Computed values

We ran LDA on the pyrite-type PtP₂ (001) surface (Pa-3) (5.7 Å thin film) (remark: doubtful: it includes the strain energy of another functional's geometry) and found that its surface energy γ is 1.6 J m-2. We ran PBE on a neutral W-on-Te antisite defect (WTe) in 2H-WTe₂ (24-atom supercell at +2.4% equibiaxial strain parallel to (0001), W-rich growth conditions) (remark: doubtful: it includes the strain energy of another functional's geometry) and found that its E_form is 4.3 eV. When the monoclinic NbReSi₄ (100) surface (C2/m) (7.9 Å thin film) is calculated with PBE, the surface energy γ is 1.9 J m-2. When hexagonal KSnAs (P6₃mc) is calculated with PBEsol, the mean atomic volume is 31 Å³ per atom. As measured, KSnAs (P63mc) has a volume of 31.21 Å³/atom (diffraction). When a neutral Cd vacancy in Cd2SnSe3 (P-3m1) (24-atom cell) is calculated with LDA, the density of states N(E) averaged over approximately E_F ± 0.4 eV is 0.215 states/eV per atom. When a two-dimensional structure of monoclinic In₅GaTe₂Se₄ (Cm) (2-layer slab) is calculated with r2SCAN+rVV10, the orientationally averaged effective hole mass (harmonic average) is 1.440 mₑ. When a neutral vacant O site (VO) (site 6 of 6) in monoclinic K₃NdP₂O₈ (P2₁/m) (28-atom supercell) is calculated with PBEsol, the calculated widest band gap in the vicinity of the Fermi level is 1.092 eV. When rock-salt NaBr (Fm-3m) is calculated with PBE+D4, the mean atomic volume is 26 Å³ per atom. Experimentally, NaBr (Fm-3m) has a volume of 26.65 Å³/atom (305 K, diffraction). We ran PET-MAD-S 1.6 (machine-learned potential) on the monoclinic HfTiSi₂ (110) surface (P2₁/m) (15.1 Å thin film) and found that its surface energy γ is 2.3 J m-2. When rhombohedral Y₂AlGaO₆ (R-3) is calculated with PW91, the mean atomic volume is 11 Å³ per atom. We ran PBEsol on the monoclinic Pt₂GeCO₂ (010) surface (Pc) (16.2 Å thin film) and found that its work function Φ is 4.6 eV. We ran PBEsol on triclinic Ta₄Nb₂CN₂ (P1) and found that its average bond length from C to its 6 closest atoms is 2.160 Å. We ran PBE on the tetragonal Sc₂AlN₃ (001) surface (I4/mmm) (19.6 Å thin film) and found that its CBM depth below vacuum is 2.9 eV. We ran r²SCAN on the orthorhombic Ga₄AlSb₅ (100) surface (Imm2) (8.8 Å thin film) and found that its surface energy γ is 0.6 J m-2. We ran PBE on a neutral vacant Ti site (VTi) (next to 3 Ti, 12 W and 1 Zr) in trigonal HfZrTi₂W₈ (P3m1) (supercell size: 36 atoms, reference: pure elements) and found that its E_form is 5.5 eV. We ran r2SCAN+D3(BJ) on the hexagonal H₄NF (10-10) surface (P6₃mc) (7.5 Å thin film) and found that its calculated band gap E_g is 6.4 eV. When a two-dimensional structure of tetragonal CaBiS₂F (P4/nmm) (number of layers: 1) is calculated with PBE+D3, the orientationally averaged effective hole mass (harmonic average) is 0.082 mₑ. When tetragonal Si₂SnGe (P-4m2) is calculated with GFN1-xTB (tight binding), the compression modulus is 74 GPa. We ran PBEsol on monoclinic Ga₆AlInN₈ (Pm) (remark: doubtful: it includes the strain energy of another functional's geometry) and found that its excess enthalpy over a mechanical mixture of Pmc21 Ga₃AlN₄ and Pmc21 Ga₃InN₄ is 11.64 meV/atom. When the (11-20) surface of Al2AsSb (R3m) (4.2 Å film) is calculated with WC, the calculated direct band gap is 1.854 eV. When Ni3Sn4 (C2/m) is calculated with LDA, the density of states N(E) averaged over approximately E_F ± 0.2 eV is 0.381 states/eV per atom. When monoclinic TiTaSi₄ (P2₁/m) is calculated with LDA, the calculated band gap E_g is 0.0 eV. We ran LDA on Pb substituting for Al (Pb_Al) in tetragonal AlVO₄ (I-4m2) (substitution level 1/5) (remark: doubtful: the moment doesn't fit the electron count, so bands are partly filled on this k-mesh) and found that its total spin moment per cell is 0.886 μ_B and its maximum atom-resolved spin moment is 0.189 μ_B. When FeGa2F9 (P-3m1) is calculated with PBE+U, the maximum atom-resolved spin moment is 4.364 μ_B.